Computed values

1. monoclinic AgTeO3 (P21/m), Cd_{Ag} (6-fold site), 1 in 8: HSE06 hybrid DFT theoretical largest energy gap near the Fermi level 2.114 eV, theoretical E_LUMO − E_HOMO 0.000 eV
2. orthorhombic HgCu2SiS4 (Pmn21), Ca_{Cu}, 1 in 8: HSE06 hybrid DFT theoretical largest energy gap near the Fermi level 1.328 eV, theoretical E_LUMO − E_HOMO 0.000 eV
3. rhombohedral Cr2ZnBaO8 (R-3), V_{Cr}^{×}, 36-atom cell: HSE06 hybrid DFT theoretical largest energy gap near the Fermi level 3.034 eV, theoretical E_LUMO − E_HOMO 3.034 eV, net μ_spin per cell 6 μ_B, maximum site-projected spin moment 1.530 μ_B
4. tetragonal Cd4BeS5 (I-4), Se_{S} (next to 4 Cd), 1 in 15: AM05 theoretical largest energy gap near the Fermi level 1.501 eV, theoretical E_LUMO − E_HOMO 1.501 eV
5. Cd2SnSe4 (I-4), Cr substituting for Sn, 1 in 5: r2SCAN meta-GGA theoretical largest energy gap near the Fermi level 1.056 eV, theoretical E_LUMO − E_HOMO 1.056 eV
6. monoclinic Tl3BS3 (P21/m): HSE06 hybrid DFT theoretical largest energy gap near the Fermi level 1.657 eV, theoretical E_LUMO − E_HOMO 1.657 eV
7. wurtzite-derived Mg2PN3, Cd_{P}, 25% Cd: r2SCAN meta-GGA theoretical largest energy gap near the Fermi level 2.741 eV, theoretical E_LUMO − E_HOMO 0.000 eV; vs expt.: undoped Mg2PN3 (Cmc21): band gap = 5.3 eV (powder, N K-edge X-ray emission and absorption spectroscopy)
8. rhombohedral ZrBi2SrO6 (R3), Bi_{Sr}^{×}, 40-atom cell: GGA-PBEsol theoretical largest energy gap near the Fermi level 1.670 eV, theoretical E_LUMO − E_HOMO 0.391 eV